Calculated properties

PBEsol+DMFT run on VS (vanadium monosulfide) (space group P-6m2, hexagonal), in the unit cell of TiS finished: largest long-lived d-shell local moment in the paramagnetic state = 0.608 Bohr magnetons, maximum instantaneous local moment of a d shell = 2.054 Bohr magnetons, quasiparticle mass renormalization = 1.595
revM11 run on Al2CO (aluminum monoxycarbide) (space group P-4m2, tetragonal), +4.5% biaxial strain in (001), no Poisson relaxation finished: computed E_gap = 7.50 eV
DFT (PBEsol) run on Ca2PF (space group Pmmn, orthorhombic) finished: computed E_gap = 0.97 eV
hybrid DFT (HSE06) run on TiAuAl2 (space group P4/mmm, tetragonal) finished: mean density of states in a window of roughly ±0.2 eV centred on EF = 0.354 states/eV per atom, ⟨vF⟩ = 6.400 10⁵ m/s, shear modulus (VRH average) = 73.05 GPa, Hill Young's modulus EH = 185.7 GPa, elastic constant C11 = 225.3 GPa, elastic constant C12 = 101.6 GPa
r2SCANh run on Cs2BaMnBr6 (space group P-3m1, trigonal), in the unit cell of Cs2SrMnBr6 finished: magnetic moment per atom = 0.50 Bohr magnetons per atom
DFT (r2SCAN) run on ScRhAu2 (space group P4/mmm), -1.5% uniaxial strain along [110] (remark: without LO-TO splitting) finished: ω_max(Γ) = 224 cm⁻¹
r2SCAN+D3(BJ)-ATM run on Ca2CdSO6 (space group R-3, rhombohedral) finished: volume per atom = 11.0 Å3/atom
r2SCAN+SOC run on GaAl4N2As3 (space group R3m) finished: mean density of states in a window of roughly ±0.2 eV centred on EF = 0.037 states/eV per atom
DFT (PBEsol) run on SrC2N2Se2 (space group C2/c), on the lattice of CaC2N2Se2 finished: lowest zone-center optical phonon frequency (negative if imaginary) = 15.81 cm⁻¹, ε∞ (isotropic average) = 4.336, long-wavelength refractive index n∞ averaged over polarisation directions = 2.082
DFT (r2SCAN) run on ZnAl2O4 (space group Imma) (remark: without LO-TO splitting) finished: ω_max(Γ) = 762 cm⁻¹ [experimental value: ZnAl2O4 (Fd-3m): highest zone-centre phonon 758 cm⁻¹ (single crystal, Raman)]
DFT (PBEsol) run on GaAl3PAs3 (space group Cm, monoclinic) finished: low-frequency dielectric constant = 12.1
rVV10 run on TiSnS2Te2 (space group P3m1) finished: elastic constant C33 = 38.80 GPa, elastic constant C44 = 9.27 GPa, Poisson's ratio (Voigt–Reuss–Hill average) = 0.292